Computed values

compound & symmetry & method & result & experimental value \\
\hline
monoclinic Cu2SiS3 & Cc & r²SCAN & band gap's slope at 300 K (by thermal expansion) -0.17 meV/K; band gap's zero point shift (by thermal expansion) -42 meV; band gap's shift at 300 K (by thermal expansion) -71 meV & - \\
ilmenite-type CuVO$_3$ & R-3, no. 148 & r²SCAN & band gap's slope at 300 K (by vibrations at a fixed lattice) -0.31 meV/K; band gap's zero point shift (by vibrations at a fixed lattice) -127 meV; band gap's shift at 300 K (by vibrations at a fixed lattice) -179 meV & - \\
wurtzite CdS & - & r²SCAN & band gap's slope at 300 K -0.52 meV/K; band gap's zero point shift -98 meV; band gap's shift at 300 K -211 meV; band gap's change from 0 to 300 K -113 meV; mean electronic permittivity 5.40 & electronic permittivity = 5.23 \\
normal spinel MgAl$_2$O$_4$ & - & r²SCAN & band gap's slope at 300 K (by vibrations at a fixed lattice) -0.53 meV/K; band gap's zero point shift (by vibrations at a fixed lattice) -702 meV; band gap's shift at 300 K (by vibrations at a fixed lattice) -772 meV & - \\
scheelite-type SrMoO$_4$ & I4$_1$/a, no. 88 & r²SCAN & band gap's slope at 300 K (by vibrations at a fixed lattice) -1.13 meV/K; band gap's zero point shift (by vibrations at a fixed lattice) -637 meV; band gap's shift at 300 K (by vibrations at a fixed lattice) -836 meV & - \\
ZrO$_2$ & Pca2$_1$, no. 29 & r²SCAN & band gap's slope at 300 K (by vibrations at a fixed lattice) -0.65 meV/K; band gap's zero point shift (by vibrations at a fixed lattice) -525 meV; band gap's shift at 300 K (by vibrations at a fixed lattice) -623 meV & - \\
Sn(SeO$_3$)$_2$ & P2$_1$/c, no. 14 & r²SCAN & band gap's slope at 300 K (by vibrations at a fixed lattice) -1.18 meV/K; band gap's zero point shift (by vibrations at a fixed lattice) -538 meV; band gap's shift at 300 K (by vibrations at a fixed lattice) -781 meV & - \\
GaAl$_7$O$_{12}$ & R-3, no. 148 & r²SCAN & band gap's slope at 300 K (by vibrations at a fixed lattice) -0.57 meV/K; band gap's zero point shift (by vibrations at a fixed lattice) -709 meV; band gap's shift at 300 K (by vibrations at a fixed lattice) -780 meV & - \\
Ga4GeSb2Se & I-42m & r²SCAN & band gap's slope at 300 K -0.31 meV/K; band gap's zero point shift -43 meV; band gap's shift at 300 K -109 meV; band gap's change from 0 to 300 K -66 meV; mean electronic permittivity 14.40 & - \\
zinc-blende SiC & - & r²SCAN & band gap's slope at 300 K -0.17 meV/K; band gap's zero point shift -182 meV; band gap's shift at 300 K -206 meV; band gap's change from 0 to 300 K -24 meV; mean electronic permittivity 6.50 & electronic permittivity = 6.52 \\
monoclinic ZnSiO$_3$ pyroxene & - & r²SCAN & band gap's slope at 300 K (by thermal expansion) -0.08 meV/K; band gap's zero point shift (by thermal expansion) -18 meV; band gap's shift at 300 K (by thermal expansion) -36 meV & - \\
Y6WO12 & R-3 & r²SCAN & band gap's slope at 300 K (by thermal expansion) 0.04 meV/K; band gap's zero point shift (by thermal expansion) 13 meV; band gap's shift at 300 K (by thermal expansion) 21 meV & - \\